Simulation summary

crystal  symmetry  lab value  method  atomic volume [Å^3/atom]
rhombohedral HfTaN$_3$  #161  -  DFT-r2SCAN  12.0
lithium thallium iron oxide (Li2TlFeO4)  I-42m  -  DFT-r2SCAN  12.1
cubic K$_2$TcCl$_6$ (potassium hexachlorotechnetate)  #225  -  r²SCAN+rVV10  25.4
EuCuSeF  P4/nmm  volume = 18.14 Å³/atom (diffraction)  r²SCAN+rVV10  17.4
rhombohedral CaMn(CO$_3$)$_2$  #148  -  DFT-r2SCAN  11.2
rhombohedral Rb$_2$NaAu$_3$As$_2$  #160  -  r²SCAN+rVV10  26.7
orthorhombic ErPdGa  #62  -  DFT-PBE  19.5
NaBO2  Pna21  NaBO2 (R-3c): volume = 11.08 Å³/atom (diffraction)  DFT-r2SCAN  8.5
cubic Rb$_2$AlCrF$_6$  #225  -  r²SCAN+U  14.8
tetragonal LiNbVF$_6$  #102  -  r²SCAN+rVV10  11.4
MnSeO4  Cmcm  MnSeO4 (Pnma): volume = 13.39 Å³/atom (diffraction)  DFT-r2SCAN  13.1
cubic LiLuPb  #216  -  DFT-r2SCAN  23.1